Simulation summary

Calculations on rhombohedral Zr2IrCo [R-3m] with hybrid DFT (HSE06) yield an average DOS within approximately ±0.4 eV of the Fermi level of 0.347 states/eV per atom and a highest spin moment of any atom of 1.889 Bohr magnetons.
Calculations on orthorhombic FeCoSi [Pnma] (at 5 gigapascals) with DFT-PBEsol yield a cell volume per atom of 10 Å3/atom.
Calculations on trigonal PoBiBr [P3m1] (under uniaxial strain of +3% in the [11-20] direction) with HSE06+D3 yield a calculated smallest valence-to-conduction band gap at the same k-point of 1.153 eV, a 50th-percentile optical transition energy of 3.830 eV, an E_strain of 3.113 meV atom⁻¹ and a uniaxial normal stress (compression negative) of 1.146 GPa.
Calculations on monoclinic Cu2SiSe3 [Cc] (-1.6% biaxial strain parallel to (010)) with DFT (r2SCAN) yield a harmonic mean of the directional hole effective masses of 0.308 m₀, an E_strain of 4.587 meV atom⁻¹ and a ⟨σ∥⟩ (tension positive) of -2.146 GPa.
With MACE-MPA-0 (machine-learned potential), we obtain for trigonal BaRhO6I [P312] a K0 of 78 GPa.
Calculations on monoclinic C8H6S2 [P21/c] (under uniaxial strain of -1.5% in the [001] direction) with HSE06+D3 yield an electron effective mass m* of 2.76 m₀.
With DFT (r2SCAN), we obtain for Pb4Sn3S6Se [Cm] (+2% uniaxial strain along [010], other dimensions held) an E_strain of 2.664 meV atom⁻¹ and a uniaxial normal stress (compression negative) of 1.671 GPa.
With hybrid DFT (HSE06), we obtain for orthorhombic Co3Ga2B2 [Cmmm] a formation energy per atom of 0.0 eV/atom.
Calculations on Ta5Rh [Cmmm] with HSE03 yield a calculated energy gap of 0.0 eV.
Calculations on trigonal V2Cu [P-3m1] with DFT-PBEsol yield a cell volume per atom of 13 Å3/atom.
With OFR2, we obtain for cubic NbO [Pm-3m] a cell volume per atom of 12 Å3/atom. Measurements on NbO (Pm-3m) find a volume of 12.44 Å³/atom (diffraction).
Calculations on rhombohedral In2Ga3P4As [R3m] with DFT-PBEsol yield a formation energy per atom of -0.3 eV/atom.